compound; symmetry; case; measured; functional; remark; result
Cs2LiScCl6; R-3m, rhombohedral; +3.6% (10-10) biaxial strain; unstrained Cs2LiScCl6 (R-3m): volume 27.66 Å³/atom (diffraction); PBEsol; -; volume 28.0 Å³ per atom
β-germanium(IV) nitride; -; -1.2% (0001) biaxial strain; -; PBEsol; -; theoretical smallest direct gap 2.314 eV
lanthanum tantalate (LaTaO4); P2/c, monoclinic; -; -; r2SCAN; -; hole mass (harmonic mean over directions) 1.882 m_e
GeSiO4; Cmmm, orthorhombic; +3% strain applied along the [010] axis; -; PBE; -; volume 9.1 Å³ per atom
C14 TiFe2; -; -; ordered moment 1.4 μB (for Fe, the largest, on the 6h site, at 4 K); r2SCAN; doubtful; "density of states within about 0.4 eV of the Fermi level 0.683 states/eV per atom; spin polarisation near the Fermi level -12.12 %; largest spin moment on one atom 2.217 μB"
cinnabar-type mercuric selenide; P3221, trigonal; +2.25% (0001) biaxial strain; unstrained HgSe (F-43m): highest zone-centre phonon 133 cm⁻¹ (90 K, Raman scattering); PET-MAD-S 1.6+D3(BJ) (machine-learned potential); without LO-TO splitting; top optical phonon 228 cm⁻¹
GST124 (GeSb2Te4); I-4m2, tetragonal; 0.5 GPa; -; r2SCAN; -; volume 31.4 Å³ per atom
wurtzite gallium(III) phosphide; P63mc, hexagonal; -; GaP (P63mc): band gap 2.19 eV (nanostructure, film, 10 K, photoluminescence excitation); GW (G0W0 from PBE); -; theoretical band gap 2.05 eV